Calculated properties

double perovskite MoFeCa₂O₆ | r2SCAN | volume 11.4 Å³ per atom; vs measured: volume 11.52 Å³/atom (diffraction)
Mn₂CoNiO₆ (R3, No. 146) | r2SCAN+U | magnetic moment 0.10 μB per atom
YNi2B2 (I4/mmm) | r2SCAN | shear modulus 93.8 GPa | Young's modulus 226 GPa
Fe2OF4·4H2O (Immm) | r2SCAN+U+rVV10 | magnetic moment 0.00 μB per atom
Na3NbSe4 (P-43m) | PBE | volume 46.3 Å³ per atom
BaAg2SiS4 (I222) | HSE06 | calculated least direct gap 2.27 eV; vs measured: BaAg2SiS4 (I-42m): smallest direct gap 2.7 eV (powder, diffuse reflectance)
Co2ZnAl4 (I4/mmm) | r2SCAN | magnetic moment 0.00 μB per atom
NiCdF₆ (R3̄, No. 148) | r2SCAN+rVV10 | formation energy -1.99 eV per atom
Al₂BaAs₂O₇ (Cm, No. 8) | r2SCAN | formation energy -2.49 eV per atom
CrBa₃SbO₃ (P6₃/m, No. 176) | r2SCAN+rVV10 | magnetic moment 0.00 μB per atom
RbLi2As (Pmmn) | HSE06 | calculated least direct gap 1.25 eV
OsScSi (Pnma, No. 62) | r2SCAN | density 9.08 g/cm³ | energy above competing phases 55 meV/atom | cohesive energy 6.43 eV/atom | states at Fermi level 0.84 per eV per atom
PdFe₂P (I4̄2m, No. 121) | r2SCAN | magnetic moment 1.24 μB per atom
NaSrCrF6 (P21/c) | r2SCAN+U | density 3.72 g/cm³ | energy above competing phases -1 meV/atom
Fe₅AgO₈ (F4̄3m, No. 216) | r2SCAN+U | volume 11.3 Å³ per atom
TiHf₂I₆ (R3̄m, No. 166) | r2SCAN+rVV10 | density 7.07 g/cm³ | cohesive energy 3.81 eV/atom
Ag3VO4 (R3m) | r2SCAN+rVV10 | volume 13.5 Å³ per atom; vs measured: Ag3VO4 (C2/c): volume 14.58 Å³/atom (100 K, diffraction)
TaLiOS (R3̄m, No. 166) | r2SCAN | volume 12.3 Å³ per atom
PtCo (Pnma, No. 62) | PBE | largest atomic moment 1.96 μB | magnetisation 1.00 T | size of the spin polarisation at Fermi level 69 % | lead of parallel spins over the best other order 156 meV per magnetic atom; vs measured: PtCo (L1_0, P4/mmm): saturation magnetisation 1.01 T (298 K); PtCo (P4/mmm): ordered moment 1.7 μB (powder, for Co, neutron diffraction)
CdCr2O5 (P-1) | PBE | largest atomic moment 2.06 μB | magnetisation 0.49 T | size of the spin polarisation at Fermi level 100 % | lead of parallel spins over the best other order 8 meV per magnetic atom
K2NiF4-type rubidium tetrafluoromanganate(II) | r2SCAN+U | volume 17.8 Å³ per atom
Al₄ZnLiSb₅ (I4̄, No. 82) | r2SCAN | density 4.39 g/cm³ | energy above competing phases 24 meV/atom | cohesive energy 3.04 eV/atom
Sr2PdO3 (Immm) | DD-r2SCANH with spin-orbit coupling | calculated band gap 2.52 eV
SnBiAgSe₃ (P3m1, No. 156) | HSEsol | calculated band gap 0.37 eV
Mo₃ScLiO₈ (P3m1, No. 156) | r2SCAN | formation energy -2.50 eV per atom
CoCl2 (Imma) | r2SCAN+rVV10 | volume 20.4 Å³ per atom; vs measured: CoCl2 (R-3m): volume 21.09 Å³/atom (diffraction)
silver ferrite (Pna2₁, No. 33), transition: Néel | r2SCAN+U fit to orders | Curie-Weiss temperature by the fit to orders -1144 K | magnon bandwidth by the fit to orders 112 meV | magnon speed by the fit to orders 35.5 km/s; vs measured: AgFeO2 (P63/mmc): Curie-Weiss temperature -122 K (from the magnetic susceptibility, on a powder)
LuMg3 (P63/mmc) | r2SCAN | formation energy -0.03 eV per atom
ZnAl2Se4 (I-42m) | HSE06 | magnetic moment 0.00 μB per atom
V3CrAl2C2 (P3m1) | r2SCAN | magnetic moment 0.00 μB per atom
VCu₂LiSe₄ (Pma2, No. 28) | r2SCAN+rVV10 | magnetic moment 0.00 μB per atom
SrFe3O6 (C2/m) | r2SCAN | calculated least direct gap 0.93 eV